DFT results

cubic Hf3NbO8 (space group Pm-3m, #221)
functional: MACE-MPA-0 (machine-learned potential)
cell volume per atom: 11 Å^3/atom

BaCaZr2O6 (space group Fm-3m)
functional: DFT-PBEsol
cell volume per atom: 14 Å^3/atom

alpha-cristobalite germanium oxide, biaxially strained by -0.8% in the (001) plane
functional: PET-MAD-S 1.6 (machine-learned potential)
cell volume per atom: 15 Å^3/atom
lab value: unstrained GeO2 (P42/mnm): volume = 9.22 Å³/atom (diffraction)

α-germanium(II) selenide
functional: DFT (LDA)
cell volume per atom: 22 Å^3/atom
lab value: volume = 22.57 Å³/atom (diffraction)